DFT results

Task: estimate the r2SCAN meta-GGA result for titanium orthosilicate in No. 65 ((001) biaxial strain, ε = -1%).
Answer: mean electron mass 0.93 electron masses

Q: What does SevenNet-0 (machine-learned potential) give for Ca3PbF8 in No. 221?
A: The energy of formation is -3.51 eV per atom.

Task: estimate the PET-OMAD-S (machine-learned potential) result for defect chalcopyrite cadmium gallium selenide in No. 82 ((001) biaxial strain, ε = +1.5%).
Answer: volume 25.6 Å³ per atom
Experimentally, unstrained CdGa2Se4 (I-4) has a volume of 25.28 Å³/atom (diffraction).

Q: What does PET-OMAD-S (machine-learned potential) give for TaNbSb2 in P1 (P1 order with 69% unlike pairs)?
A: The energy of formation is -0.13 eV per atom.

Task: estimate the LAK result for NaLi7O4 in No. 8.
Answer: computed band gap 5.32 eV

Task: estimate the DFT (PBEsol) result for wurtzite cadmium sulfide in No. 186 (+2% axial strain in the [11-20] direction).
Answer: energy relative to the unstrained cell 1.424 meV/atom and uniaxial stress, positive in tension 0.985 GPa

Task: estimate the MACE-MPA-0 (machine-learned potential) result for Mg2Zn3O5 in No. 44 (-4.5% axial strain in the [100] direction).
Answer: energy relative to the unstrained cell 10.62 meV/atom and uniaxial stress, positive in tension -6.218 GPa

Q: What does DFT (PBEsol) give for Ti2Pt2GeSi in No. 115 ((001) biaxial strain, ε = -0.75%)?
A: The lattice constant a is 4.124 Å, the lattice constant c is 5.938 Å, the density is 9.645 g/cm³, the mean distance to the nearest neighbour is 2.533 Å, the shortest distance from Pt to its first shell of neighbours is 2.517 Å and the longest distance from Pt to its first shell of neighbours is 2.566 Å.

Q: What does DFT (PBEsol) give for Au3Ag2Cu2Al2 in No. 156?
A: The volume is 15.2 Å³ per atom.

Q: What does MACE-MPA-0 (machine-learned potential) give for Sr2WO5 in No. 62 ((001) biaxial strain, ε = +3%)?
A: The volume is 14.9 Å³ per atom.

Q: What does r2SCAN meta-GGA give for TiRu3Al6 in No. 38 ((010) biaxial strain, ε = -1%)?
A: The longest distance from Ti to its first shell of neighbours is 3.077 Å and the strain normal to the (010) plane is 0.632 %.

Task: estimate the rev-vdW-DF2 result for LaIrP in No. 109 ((110) biaxial strain, ε = -2.25%).
Answer: density of states within about 0.2 eV of the Fermi level 0.683 states/eV per atom, energy relative to the unstrained cell 15.14 meV/atom and mean in-plane stress, positive in tension -5.187 GPa